HSE06+D3 predicts that C8H8N2Se2 in No. 15 (at a pressure of 3 GPa) has a calculated band gap of 1.51 eV.

HSE06 predicts that InGeTe2 in P4/mmm has a calculated band gap of 0.00 eV.

HSE06 gives Bi2MgSn in No. 59 a calculated band gap of 0.00 eV.

HSE06 gives Mo2TaTe6 in No. 12 a calculated band gap of 0.00 eV.

HSE06 predicts that As2SeTe2 in R-3m has a calculated band gap of 0.80 eV. Experimentally, As2SeTe2 (amorphous) has an optical gap of 0.83 eV (298 K, photon energy where absorption coefficient is about 8 cm-1, optical transmission).

HSE06 gives Al5SnSr4 in No. 38 a calculated band gap of 0.00 eV.

CAM-B3LYP gives MgSe2 in No. 58 a calculated band gap of 5.02 eV.

HSE06 gives MnSnTe4Tl2 in No. 121 a calculated band gap of 1.09 eV.

HSE06 gives CsHTe in No. 11 (at a pressure of 2 GPa) a calculated band gap of 2.36 eV.

SCAN0 gives Se2Si in No. 164 a calculated band gap of 1.84 eV. In experiments on Se2Si (phase not stated), the band gap is 2.4 eV.

HSE06 gives Co4GeRu4Si3 in No. 6 a calculated band gap of 0.00 eV.

r2SCAN predicts that Ga2MgN4Sn in No. 38 has a calculated band gap of 0.43 eV.

r²SCANh gives C4H20Cl6Ir2O6 in No. 2 (ε_biax = -0.8% in the (001) plane) a calculated band gap of 3.39 eV.

HSE06 predicts that BaSe4SrTi in No. 11 has a calculated band gap of 2.65 eV.

HSE06 predicts that PtSi4Zr4 in No. 12 has a calculated band gap of 0.00 eV.

HLE17 gives Fe12Al3Ga in Imm2 (no spin) a calculated band gap of 0.00 eV.

RS-DDH predicts that Al3InP4 in No. 38 (in the GaAl3P4 lattice) has a calculated band gap of 1.92 eV.

HSE06 gives ferroelectric LiNbO3 a calculated band gap of 4.97 eV. Measurements on it find an optical gap of 3.91 eV (UV absorption edge at an absorption coefficient of 20 cm-1).

SOGGA gives AgHf5In4 in No. 123 a calculated band gap of 0.00 eV.

PBEsol gives HfRu5Si4 in No. 123 a calculated band gap of 0.00 eV.

HISS predicts that AsMnMo in No. 129 has a calculated band gap of 0.00 eV.

r²SCAN+D3(BJ) predicts that C10H10Cl4N2Pt in No. 12 (at a pressure of 3 GPa) has a calculated band gap of 1.12 eV.

PBEsol gives L12 Pd3Ti in No. 221 (ε_biax = -1.2% in the (111) plane) a calculated band gap of 0.00 eV.

r2SCAN predicts that GeSiTi in No. 43 (uniaxially strained by +3% along [100], zero transverse strain) has a calculated band gap of 0.00 eV.